BLYP run on monoclinic Nb₂CrSe₄ [C2/m, no. 12], +2% strain applied along the [100] axis (remark: doubtful) finished: electronic DOS in a window of about ±0.2 eV centered on the Fermi energy = 1.049 states/eV per atom, elastic strain energy = 2.430 meV atom⁻¹, uniaxial stress σ (positive in tension) = 1.943 GPa
PBE+D3(BJ) run on HfSnS2Se2 [P3m1] finished: average electron effective mass = 0.41 m_e
DFT-LDA run on HfTiO4 [I-4m2], +2.4% biaxial strain in the (001) plane finished: reciprocal of the direction-averaged inverse hole effective mass = 2.134 m_e
PET-OMAD-S (machine-learned potential) run on rubidium-intercalated graphite (RbC₈), +2.4% strain applied along the [010] axis finished: elastic strain energy = 13.29 meV atom⁻¹, uniaxial stress σ (positive in tension) = 13.20 GPa
r2SCAN meta-GGA run on 4H-Si [P63/mmc] finished: atomic volume = 20.1 A^3/atom; vs lab value: Si (Fd-3m): volume 20.02 Å³/atom (diffraction)
DFT (PBE) run on monoclinic VPt₂Pd [P2₁/m, no. 11] finished: atomic volume = 14.9 A^3/atom
CHGNet 0.3.0 (machine-learned potential) run on β-mercury sulfide [F4̄3m, no. 216] finished: bulk elastic modulus = 59 GPa; vs lab value: HgS (cinnabar): bulk modulus 19.4 GPa (isothermal, powder XRD)
DFT (PBEsol) run on tetragonal ordered Ga₀.₇₅Al₀.₂₅As [P4̄m2, no. 115], (001) plane strained biaxially by -1% finished: wavenumber of the lowest-lying optical phonon at the Brillouin zone centre (negative if imaginary) = 63.81 cm-1
r2SCAN meta-GGA run on T′-phase praseodymium cuprate, (001) plane strained biaxially by +0.8% finished: electronic DOS in a window of about ±0.2 eV centered on the Fermi energy = 0.453 states/eV per atom, spin polarization near the Fermi level = 80.96 %, largest atomic spin magnetic moment = 1.712 μ_B; vs lab value: unstrained Pr2CuO4 (I4/mmm): ordered moment 0.4 μB (for Cu, neutron diffraction)
SCAN run on WMoS2Te2, sheet finished: ionization potential (IP) = 5.25 eV
MACE-MPA-0 (machine-learned potential) run on orthorhombic NaBiS₂ (sodium bismuth sulfide) [Cccm, no. 66] finished: arithmetic mean of the Voigt and Reuss shear moduli = 26.12 GPa, E_Hill = 64.88 GPa, frequency of the highest optical mode at Γ in the computed cell = 266.2 cm-1, energy difference ΔE with respect to the I41/amd ordered configuration = -9.013 meV atom⁻¹
r2SCAN+D3(BJ) run on monoclinic Nb₂CN [Pm, no. 6], (100) plane strained biaxially by -3% finished: calculated band-gap energy = 0.00 eV